Compound & Symmetry & System & Method & Remark & Result & experiment \\
\hline
TaTiC & No. 11 & - & r2SCAN+SOC & - & density of states within about 0.2 eV of the Fermi level 0.707 states/eV per atom & - \\
InCuTi$_2$ & No. 123 & - & PBEsol & - & formation energy -0.12 eV per atom & - \\
Cu$_2$Nb & No. 139 & - & HSE06 & doubtful: it includes the strain energy of another functional's geometry & formation energy 0.13 eV per atom & - \\
TaAg$_3$Se$_2$Te$_2$ & No. 35 & - & r2SCAN & - & formation energy -0.39 eV per atom & - \\
PbCdP$_2$ & No. 122 & cell parameters taken from CdGeP$_2$ & PBEsol & - & calculated band gap 0.00 eV & - \\
Hf$_4$C$_3$N & No. 65 & - & r2SCAN & - & resistivity at 300 K 12.1 μΩ cm & - \\
ordered GeS$_{0.2}$Se$_{0.4}$Te$_{0.4}$ & No. 160 & (0001) in-plane biaxial strain of +2% & ωB97X & doubtful: the k-mesh, or the interpolation on it, may be too coarse & calculated smallest direct gap 6.268 eV & - \\
dicesium oxide & No. 136 & - & PBEsol+D3(BJ) & - & volume 31.4 Å³ per atom & Cs2O (R-3m): volume 33.10 Å³/atom (diffraction) \\
rhombohedral lanthanum gallium oxide & No. 167 & [1$\bar{1}$00] axis strained by +3.6%, remaining dimensions unchanged & r2SCAN & - & lowest optical phonon at the zone centre (negative if imaginary) 48.88 cm⁻¹; mean electronic relative permittivity 4.684; long-wavelength refractive index (mean over directions) 2.164 & - \\
NbHfZrN$_3$ & No. 156 & (0001) in-plane biaxial strain of -1.5% & rev-vdW-DF2 & - & calculated band gap 0.00 eV & - \\
ordered Mg$_{0.2}$Zn$_{0.8}$ & No. 87 & - & MACE-MPA-0 (machine-learned potential) & - & volume 16.1 Å³ per atom & - \\
Pd$_2$Ta$_3$ & No. 139 & under biaxial strain of +2% in the (001) plane, other dimensions fixed & HSE06 & - & calculated band gap 0.00 eV & - \\
TiPt2S3Se3 & Cm & -0.75% biaxial strain in the (001) plane & RS-DDH & - & calculated smallest direct gap 0.963 eV & - \\
Sn$_2$Sr$_3$O$_7$ & No. 65 & - & PBEsol & - & formation energy -2.27 eV per atom & - \\
NaLaBi2O6 & R3 & - & SevenNet-0 (machine-learned potential) & - & formation energy -1.75 eV per atom & - \\
VTiTa$_3$N$_5$ & No. 156 & - & HSE06 & - & volume 10.0 Å³ per atom & - \\
ordered KNaS$_{0.5}$Te$_{0.5}$ & No. 99 & - & PBEsol & - & lowest optical phonon at the zone centre (negative if imaginary) 60.47 cm⁻¹; mean electronic relative permittivity 4.037; long-wavelength refractive index (mean over directions) 2.009 & - \\
Co$_4$LuYb & No. 119 & - & HISS & - & density of states within about 0.4 eV of the Fermi level 0.249 states/eV per atom; spin polarisation near the Fermi level -15.84 %; largest spin moment on one atom 1.818 μB & - \\
AlMoNb$_2$C$_2$ & No. 186 & - & MS2 & - & density of states within about 0.4 eV of the Fermi level 0.402 states/eV per atom & - \\
Mg3Zn2HgS6 & P3m1 & - & PET-OMat-S (machine-learned potential) & without LO-TO splitting & highest zone-center phonon frequency 387 cm⁻¹ & - \\
Al$_4$Ni & No. 166 & - & r2SCAN-L & - & density of states within about 0.2 eV of the Fermi level 0.378 states/eV per atom & - \\
CuPdLa$_2$ & No. 38 & - & rev-vdW-DF2 & - & density of states within about 0.2 eV of the Fermi level 0.981 states/eV per atom; mean Fermi velocity 3.136 10⁵ m/s & - \\
HfZr$_2$N & No. 71 & - & HSE06 & doubtful: it includes the strain energy of another functional's geometry & formation energy -0.99 eV per atom & - \\
TaW$_3$ & No. 123 & - & r2SCAN & - & formation energy -0.09 eV per atom & - \\